Calculated properties

ScAsO<sub>3</sub> (R-3), temperature: 300 by HSE06+D3 => direction-averaged LTC in the isotopically pure limit at room temperature (phonon BTE at the HSE06 level) 15.70 W/mK, four-phonon scattering fraction for heat-carrying phonons at room temperature (BTE, HSE06) 3.4 %, phonon mean free path at which the normalized cumulative κ<sub>L</sub> reaches 0.5 (BTE with HSE06, T = 300 K) 71.3 nm
yttrium oxyorthogermanate (Pnma) by HSE => calculated energy band gap 5.41 eV
CaHfNi<sub>2</sub>Sb<sub>2</sub> (P-4m2), temperature: 300 by Boltzmann equation in r2SCAN => κ<sub>l</sub>,avg at room temperature (r²SCAN) 5.8 W/mK, minimum principal component of κ<sub>ph</sub>(300 K) from the BTE at the r²SCAN level 5.03 W/mK, κ<sub>L</sub> anisotropy (max/min) at room temperature from the r²SCAN phonon BTE 1.23, mean relative spectral width of the phonon modes at room temperature from Boltzmann transport theory at the r²SCAN level 0.88 %, Wigner coherence term as a fraction of the total lattice thermal conductivity at room temperature (r2SCAN, Boltzmann transport) 1.31 %
Ni<sub>2</sub>GaO<sub>4</sub> (Fd-3m) by r²SCAN => shear modulus G 53 GPa, modulus of elasticity 148 GPa
La2ZnO4 (Pnma) by HSE => calculated smallest valence-to-conduction band separation at the same k-point 4.40 eV, density ρ 5.60 g cm⁻³, formation energy with respect to competing phases 36 meV atom⁻¹
B1 argentous fluoride by HSE06 with spin-orbit coupling where it matters, averaged at 300 K => direction-averaged hole mass from HSE06 1.55 m₀
BiGaO<sub>3</sub> (R3c) by HSE (remark: without LO-TO splitting) => highest-frequency Γ mode without LO–TO splitting 702 cm⁻¹
MgTe<sub>3</sub> (P2<sub>1</sub>/m) by HSEsol => calculated energy band gap 0.54 eV
HgAl2SiAs4 (I-42m) by a fit to the RPA's screening (on r2SCAN's bands) => screening parameter 1.19 Å⁻¹
WMoI<sub>4</sub> (Cmc2<sub>1</sub>), temperature: 300 by r2SCAN+rVV10 => κ<sub>ph</sub> ∥ c (300 K, BTE, r2SCAN) 0.89 W/mK
HfZn2As2I2 (P-3m1) by r²SCAN => bulk modulus B<sub>0</sub> 21 GPa
Ag<sub>5</sub>Pb<sub>2</sub>O<sub>6</sub> (P-31m) by r²SCAN => V/N 15.2 Å3/atom; vs observed: volume = 15.03 Å³/atom (diffraction)
Ag7Mg3Co7Pt3Au6O26 (R3) by r2SCAN+U => net spin moment 0.00 μB/atom
Nd<sub>4</sub>Zn<sub>12</sub>PbSnGe<sub>4</sub> (Pm) by r²SCAN (remark: 4f levels left out) => calculated energy band gap 0.00 eV
Cs3In5Cl12 (Im-3m), (211) surface by r2SCAN+rVV10 (remark: perhaps lowered by a distortion) => surface energy per unit area 0.16 J m⁻²
TlGeTe<sub>2</sub> (Pbam) by r2SCAN+rVV10 => V/N 34.5 Å3/atom
Fe5F18 (P-31m) by r2SCAN+U => net spin moment 0.09 μB/atom
LuAlSe<sub>3</sub> (R3m), temperature: 300 by Boltzmann equation in PET-MAD, on a structure that the potential relaxed and DFT didn't => MLIP-BTE fraction of phonon thermal conductivity arising from intermode tunneling at room temperature 0.00 %, Γ<sub>4ph</sub>/Γ<sub>total</sub> of heat-carrying modes (300 K, BTE, ML potential) 6.0 %, phonon mean-free-path at a normalised accumulated thermal conductivity of 0.5 at room temperature (Peierls–Boltzmann equation, ML interatomic potential) 66.2 nm, MLIP lattice thermal conductivity in the a direction at room temperature from the phonon BTE 14.99 W/mK, MLIP-based phonon thermal conductivity in the b direction at room temperature from Boltzmann transport theory 14.99 W/mK, c-axis lattice thermal conductivity at room temperature from the Boltzmann transport equation with a machine-learned potential 2.15 W/mK
KBaYMoO<sub>6</sub> (F-43m), temperature: 900, bands: hse06, carriers: electrons, doping: 19 by phonons at Γ and the response to a field (r2SCAN) => AMSET input static dielectric constant ε<sub>0</sub> 45.8, effective polar optical phonon energy 69 meV
Fr<sub>2</sub>Cs<sub>2</sub>Se (R-3m) by r²SCAN => bulk modulus B<sub>0</sub> 4 GPa
Hf4ZrAl3C7 (P3m1) by r²SCAN => formation energy -0.72 eV atom⁻¹
ZrIBr (Cm), temperature: 900, bands: hse06, doping: 19 by Boltzmann transport in two models of scattering (r2SCAN's bands fitted to HSE06's, with spin-orbit coupling) => two-signed thermopower at 900 K 219 uV/K
Sr<sub>2</sub>Hg<sub>2</sub>Nb<sub>3</sub>O<sub>10</sub> (I4/mmm) by r2SCAN+rVV10 => minimum plasma energy over polarizations 0.08 eV, E<sub>p</sub>,mid/E<sub>p</sub>,max of the three principal plasma energies 1, total solar absorptance of a smooth, flat surface 68 %, light transmittance τ<sub>v</sub> of a layer of thickness 10 nm under daylight illumination 88 %, plasmonic quality factor −ε<sub>1</sub>/ε<sub>2</sub> at 633 nm 0.00, R at 633 nm 10 %
Cd<sub>4</sub>Te<sub>3</sub>S (R3m) by r²SCAN => V/N 32.6 Å3/atom